First-principles data

V2ZnBa2O8 in #14; r²SCAN0; unit-cell parameter a 7.910 Å; cell parameter along the b axis 16.147 Å; lattice constant c 6.124 Å; β 90.45 deg
KH in #225; vdW-DF3-opt2; mean atomic volume 21.9 A^3/atom; vs experiment: volume 23.15 Å³/atom (diffraction)
Hg6Cs2S7 in #102; GGA-PBEsol; mean atomic volume 27.0 A^3/atom; vs experiment: volume 27.62 Å³/atom (215 K, diffraction)
Ta2Rb3AsS11 in #9; r²SCAN+rVV10; crystal cohesive energy 4.30 eV per atom
Ba3P3O10Cl in Pca21; BLYP; mean atomic volume 18.1 A^3/atom; vs experiment: volume 16.64 Å³/atom (293 K, diffraction)
Nd2Te3 in #62; r²SCAN0 (remark: 4f levels left out); computed min. direct gap 1.21 eV; vs experiment: Nd2Te3 (Th3P4 type, I-43d): band gap 0.6 eV
BiTeI in #156; RPBE (remark: it relaxed far from the starting structure; of the electrons alone, at long wavelengths); refractive index 2.68; birefringence δ 1.30
KI in #225, lattice parameters and atomic positions from r2SCAN+rVV10; evGW0; computed bandgap energy 6.87 eV; vs experiment: band gap 6.3 eV (direct)
tetragonal BaO2 in I4/mmm; HSEsol; static relative permittivity 14.0; vs experiment: static permittivity 10.7 (C11, at 2 MHz)
orthorhombic YF3 in #62; PBE+D3; mean atomic volume 12.3 A^3/atom; vs experiment: volume 11.95 Å³/atom (diffraction)
IrNb in #123; RPBE; unit-cell parameter a 2.886 Å; lattice constant c 3.907 Å; vs experiment: a = 2.848, c = 3.859 Å (diffraction)
MgCu2-type Pt2Ce; BLYP; formation energy per atom -1.09 eV per atom
mullite-type PbAlO4B; r²SCAN+D3; second-order elastic constant C33 161 GPa; second-order elastic constant C44 97.1 GPa; second-order elastic constant C66 63.3 GPa
SmCsGeSe4 in #19; PBE0; unit-cell parameter a 6.836 Å; cell parameter along the b axis 7.133 Å; lattice constant c 18.684 Å; vs experiment: a = 6.707, b = 7.067, c = 18.334 Å (298 K, diffraction, on the paper's own axes)
Fe5Tb3O12 in #230; optB88-vdW (remark: 4f levels left out); computed min. direct gap 0.70 eV
Fe2P in P-62m; BLYP; unit-cell parameter a 5.891 Å; lattice constant c 3.500 Å; vs experiment: a = 5.865, c = 3.456 Å (Fe2P type)
kesterite-type ZnCu2GeS4; LAK; mean atomic volume 19.5 A^3/atom
CoB in #62; vdW-DF2; unit-cell parameter a 5.352 Å; cell parameter along the b axis 3.080 Å; lattice constant c 3.959 Å; vs experiment: a = 5.25, b = 3.042, c = 3.956 Å (powder X-ray diffraction, on the paper's own axes)
Ba3V2O8 in R-3m; HSEsol (remark: without LO-TO splitting); highest phonon wavenumber at q = 0 (without LO–TO splitting) 912 cm-1
Sn3Zr5 in #193; HSE06+D3; mean atomic volume 21.4 A^3/atom
phenacite (Be2SiO4); PET-MAD, Reuss's bound at 300 K, on a structure that the potential relaxed and DFT didn't; bulk elastic modulus 176 GPa; vs experiment: bulk modulus 201 GPa (phenakite, single crystal, isothermal, single-crystal XRD compression)
Sr2YbNbO6 in P21/c; GGA-PBE; computed bandgap energy 0.00 eV
paraelectric SbSI; optB88-vdW; formation energy per atom -0.36 eV per atom; vs experiment: SbSI (phase not stated): formation enthalpy -25.4 kcal/mol (vapour pressure measurement)
OsGe2 in #12; HSEsol; mean atomic volume 15.2 A^3/atom